Task: estimate the DFT-r2SCAN result for Cu2MnSn [Cmcm] (-1.5% biaxial strain in the (100) plane).
Answer: volume 14.8 Å³ per atom
When unstrained Cu2MnSn (Fm-3m) is measured, the volume is 14.72 Å³/atom (diffraction).

Q: What does DFT-PBE give for SbGa4As5 [Cm]?
A: The density is 5.201 g/cm³, the mean distance to the nearest neighbour is 2.517 Å, the lattice constant a is 7.007 Å, the lattice constant b is 4.047 Å, the lattice constant c is 17.62 Å and the β of the conventional cell is 97.75 °.

Q: What does DFT-PBEsol give for TiSiC2 [P3m1] (P3m1 order with 12% unlike pairs) (remark: doubtful: it includes the strain energy of another functional's geometry)?
A: The formation energy is -0.16 eV per atom.

Q: What does DFT-PBE give for Ti3PtSi4 [Pm] (+1.5% uniaxial strain along [010])?
A: The density of states within about 0.2 eV of the Fermi level is 0.653 states/eV per atom, the energy relative to the unstrained cell is 1.562 meV/atom and the uniaxial stress, positive in tension is 2.201 GPa.

Task: estimate the DFT-PBE result for a 2D form of HfVSe2Te2.
Answer: density of states within about 0.2 eV of the Fermi level 0.514 states/eV per atom, spin polarisation near the Fermi level 69.88 % and largest spin moment on one atom 1.398 μB

Task: estimate the DFT-PBEsol result for Pb2ZrRuO6 [I4mm].
Answer: net magnetic moment 0.20 μB per atom

Task: estimate the DFT-PBE result for NbAs [I41md].
Answer: bulk modulus 162 GPa
Experimentally, it has a bulk modulus of 180 GPa (tetragonal, high-pressure XRD).

Q: What does SevenNet-l3i5 (machine-learned potential) give for CoH3 [R-3c]?
A: The volume is 5.3 Å³ per atom.

Task: estimate the DFT (LDA) result for TaW2 [Fmmm] (+1.5% biaxial strain in the (001) plane, other dimensions held).
Answer: density of states within about 0.2 eV of the Fermi level 0.447 states/eV per atom, mean Fermi velocity 7.848 10⁵ m/s, energy relative to the unstrained cell 14.20 meV/atom and mean in-plane stress, positive in tension 9.236 GPa

Q: What does DFT (LDA) give for W7Co [C2/m] (on the lattice of W7Mo)?
A: The calculated band gap is 0.00 eV.

Task: estimate the WC result for HfTi3Si4 [Pmn21] (Pmn21 order with 20% unlike pairs).
Answer: density of states within about 0.4 eV of the Fermi level 0.389 states/eV per atom

Task: estimate the PBE+D3(BJ) result for MgCdZn2O4 [P1] (P1 order with 73% unlike pairs).
Answer: mean electron effective mass 0.18 electron masses

Q: What does DFT-PBE give for Ca2N (dicalcium nitride) [R-3m] (at 1.5 GPa)?
A: The volume is 23.1 Å³ per atom.
In the lab, Ca2N (R-3m) at ambient pressure shows a volume of 24.02 Å³/atom (298 K, diffraction).

Task: estimate the DFT-PBE result for MgCuO2 [P-6m2].
Answer: density 4.434 g/cm³, mean distance to the nearest neighbour 2.040 Å, lattice constant a 3.533 Å, lattice constant c 4.153 Å and mean distance from the Cu site to its 4 nearest neighbours 2.049 Å

Task: estimate the PET-OMat-S (machine-learned potential) result for YTiO3 [Pm-3m].
Answer: volume 11.8 Å³ per atom
As measured, YTiO3 (Pnma) has a volume of 11.55 Å³/atom (293 K, diffraction).

Q: What does DFT-PBE give for LaTi2BiO6 [R32]?
A: The volume is 12.4 Å³ per atom.

Q: What does AM05 give for Mn3FePd3Ni [Imm2] (-3% uniaxial strain along [100]) (remark: not the ground state)?
A: The density of states within about 0.2 eV of the Fermi level is 0.835 states/eV per atom, the spin polarisation near the Fermi level is -56.93 % and the largest spin moment on one atom is 3.614 μB.

Q: What does DFT-PBEsol give for Pt2Cu3Al3 [P-6m2]?
A: The volume is 14.7 Å³ per atom.

Q: What does PBE+D3(BJ) give for TlAlPAs [P3m1] (remark: without LO-TO splitting)?
A: The highest zone-center phonon frequency is 375 cm⁻¹.

Q: What does DFT-r2SCAN give for Ca3PBi [P-6m2]?
A: The calculated band gap is 0.58 eV.

Q: What does SCAN give for TiNiGe2 [Pmn21] (-2.25% biaxial strain in the (001) plane)?
A: The density of states within about 0.2 eV of the Fermi level is 0.427 states/eV per atom.

Q: What does MACE-MPA-0 (machine-learned potential) give for NbZrTi2O8 [I-4m2]?
A: The formation energy is -3.01 eV per atom.

Task: estimate the GFN1-xTB (tight binding) result for wurtzite InP [P63mc] (+0.8% uniaxial strain along [1-100]) (remark: without LO-TO splitting).
Answer: highest zone-center phonon frequency 335 cm⁻¹
In the lab, unstrained InP (zinc blende, F-43m) shows a highest zone-centre phonon of 305 cm⁻¹ (single crystal, 300 K, Raman scattering).

Q: What does PET-OMat-S (machine-learned potential) give for Al4PSb3 [Amm2]?
A: The volume is 27.7 Å³ per atom.